[PET-MAD-S 1.6 (machine-learned potential)] F6HgMgRb2 (space group No. 225): energy of formation = -2.89 eV/atom
[DFT-r2SCAN] CdO6PbTe (space group No. 149), using the MnPbTeO6 cell parameters: mean distance to the nearest neighbour = 2.018 Å, mean distance from the Cd site to its 6 nearest neighbours = 2.199 Å
[AM05] NiSi (nickel monosilicide) (space group No. 5): density of states within about 0.4 eV of the Fermi level = 0.405 states/eV per atom
[SOGGA] LaCoO3 (lanthanum cobalt oxide) (space group No. 74), external pressure of 6 GPa: volume = 10.5 Å³/atom; vs expt.: LaCoO3 (Pm-3m) at ambient pressure: volume = 11.15 Å³/atom (diffraction)
[HISS] Fe2Co2Ni5Au3 (space group Cm): net moment = 1.24 μB/atom
[DFT-PBEsol] FeIr2Rh (space group No. 119): lattice constant a = 3.758 Å, lattice constant c = 7.515 Å, density = 16.99 g/cm³, mean distance to the nearest neighbour = 2.657 Å
[SevenNet-l3i5 (machine-learned potential)] Fe2P2Ta (space group No. 164): lowest optical phonon at the zone centre (negative if imaginary) = -89.69 cm⁻¹
[PET-OMat-S (machine-learned potential)] Mn5W4 (space group No. 164): elastic constant C44 = 69.93 GPa, Poisson's ratio (Hill average) = 0.327, longitudinal speed of sound in a polycrystal = 4.798 km/s, transverse speed of sound in a polycrystal = 2.433 km/s, elastic Debye temperature = 341.7 K
[HSE03] B2InN4Sc (space group No. 156), using the InAlB2N4 cell parameters: calculated band gap = 2.52 eV
[r2SCAN+rVV10] Cu2Se3 (space group No. 63), (010) plane strained biaxially by +0.8%: lattice constant a = 6.344 Å, lattice constant b = 12.68 Å, lattice constant c = 5.324 Å, density = 5.644 g/cm³, mean distance to the nearest neighbour = 2.395 Å, shortest distance from Cu to its first shell of neighbours = 2.434 Å
[CAM-B3LYP] O3TeZn4 (space group No. 121) (remark: doubtful): calculated band gap = 3.98 eV
[PET-MAD-S 1.6 (machine-learned potential)] Hg3Mg3SSe5 (space group No. 156) (remark: without LO-TO splitting): top optical phonon = 315 cm-1
[PET-OMAD-S (machine-learned potential)] ScZr2NbC4 (space group Imma): energy of formation = -0.77 eV/atom
[DFT-HSE06] cadmium gallium oxide spinel, external pressure of 4 GPa: calculated smallest direct gap = 3.618 eV, hole mass (harmonic mean over directions) = 1.368 m_e; vs expt.: CdGa2O4 (Fd-3m) at ambient pressure: band gap = 3.5 eV (powder, diffuse reflectance)
[DFT-r2SCAN] InSb2Sn (space group No. 123) (remark: doubtful: the k-mesh, or the interpolation on it, may be too coarse): density of states within about 0.2 eV of the Fermi level = 0.507 states/eV per atom, mean Fermi velocity = 8.356 10⁵ m/s
[DFT-r2SCAN] B5Bi2PSb2 (space group No. 44): density of states within about 0.2 eV of the Fermi level = 0.024 states/eV per atom
[HISS] Ni5PdGe3 (space group Amm2) (remark: doubtful: it relaxed to a cell whose proportions differ from the given one's by over 8%): volume = 12.1 Å³/atom
[r2SCAN+D3(BJ)] ordered TiSe1.75Te0.25 (space group No. 156): volume = 22.5 Å³/atom
[DFT-PBEsol] ZrV2SiC4 (space group P3m1): volume = 11.9 Å³/atom
[DFT-PBEsol] BaCdLaSrTe4 (space group No. 10): density of states within about 0.2 eV of the Fermi level = 0.529 states/eV per atom, shear modulus (Hill average) = 17.56 GPa, Young's modulus (Hill average) = 45.59 GPa, Poisson's ratio (Hill average) = 0.298, longitudinal speed of sound in a polycrystal = 3.208 km/s, transverse speed of sound in a polycrystal = 1.721 km/s
[DFT (LDA)] Cs2NbVS4 (space group P-6m2): bulk modulus = 83 GPa
[MS-PBEl] Ni3O4 (space group No. 65), (001) plane strained biaxially by +3%: calculated band gap = 0.00 eV
[DFT-r2SCAN] AlAu (space group No. 11): lattice constant a = 6.375 Å, lattice constant b = 3.333 Å, lattice constant c = 6.439 Å, density = 10.88 g/cm³, mean distance to the nearest neighbour = 2.602 Å, β of the conventional cell = 92.83 °; vs expt.: density = 11 g/cm³ (distorted MnP (B31) type, X-ray density, Guinier X-ray diffraction)
[SevenNet-0 (machine-learned potential)] Rb4NaH5 (space group R-3m): lowest optical phonon at the zone centre (negative if imaginary) = 32.29 cm⁻¹